DFT results

* intermetallic Ga₃Cd₂ in R3̄m, no. 166: MACE-MPA-0 (machine-learned potential) atomic volume 21 Å³ per atom
* intermetallic Ti₂Ru₇ in Fmmm, no. 69, +1% strain applied along the [001] axis: GGA-PBEsol atomic volume 14 Å³ per atom
* Pt₂Ge₂TeSe in P2₁, no. 4: PET-OMAD-S (machine-learned potential) atomic volume 19 Å³ per atom
* barium lutetium oxide (Ba₂Lu₂O₅) in Ima2, no. 46: SevenNet-0 (machine-learned potential) atomic volume 18 Å³ per atom
* Ca₄Ni₄Si₃Ge in R3, no. 146: HISS atomic volume 19 Å³ per atom
* Ba3SiS in Imma: r²SCAN atomic volume 41 Å³ per atom
* calcium zinc arsenide (CaZnAs) in C2/m, no. 12: r²SCAN atomic volume 23 Å³ per atom
* C₂₉H₂₃OP in Cc, no. 9, at 1 GPa: DFT-LDA atomic volume 9 Å³ per atom [measured: C29H23OP (Cc) at ambient pressure: volume 10.57 Å³/atom (273 K, diffraction)]
* TaW₂SiMo₂ in I4/mmm, no. 139: r²SCAN atomic volume 16 Å³ per atom
* MnTeO3 in P21/c: GGA-PBEsol (remark: not the ground state) atomic volume 16 Å³ per atom
* intermetallic Ba₂PtCu in P2₁/m, no. 11: r²SCAN atomic volume 31 Å³ per atom
* tin scandium telluride (SnSc₆Te₁₀) in R3̄m, no. 166, +3% equibiaxial strain in (0001): rVV10 atomic volume 32 Å³ per atom
* intermetallic Ag₄In₃ in I4mm, no. 107: GGA-PBEsol atomic volume 20 Å³ per atom
* NbP6O12 in R-3: vdW-DF2 atomic volume 15 Å³ per atom
* intermetallic NbIrCoCu in F4̄3m, no. 216: GGA-PBEsol atomic volume 13 Å³ per atom
* hafnium selenide (HfSe₃) in P2₁/m, no. 11, -3% equibiaxial strain in (001): r²SCAN+D3(BJ) atomic volume 22 Å³ per atom
* Sn₂Zn₂SeTe₃ in P3m1, no. 156: SevenNet-0+D3(BJ) (machine-learned potential) atomic volume 33 Å³ per atom
* C3H3IN2O3 in P21/m: rVV10 atomic volume 13 Å³ per atom
* SrGaP₂O₈ in C2/m, no. 12: MACE-MPA-0 (machine-learned potential) atomic volume 13 Å³ per atom
* ordered In₀.₅Al₀.₅Se in I4̄2d, no. 122: r²SCAN atomic volume 28 Å³ per atom
* Na₃PS₄ in Pmn2₁, no. 31: GGA-PBEsol atomic volume 26 Å³ per atom [measured: Na3PS4 (P-421c): volume 21.44 Å³/atom (300 K, diffraction)]
* intermetallic LuBi in Pm3̄m, no. 221: MACE-MPA-0 (machine-learned potential) atomic volume 28 Å³ per atom
* Pb2BiTaO6 in C2/m, -2% biaxial strain in the (100) plane: rev-vdW-DF2 atomic volume 15 Å³ per atom
* chalcopyrite CdSiAs2 in I-42d, at 4 GPa: r²SCAN atomic volume 23 Å³ per atom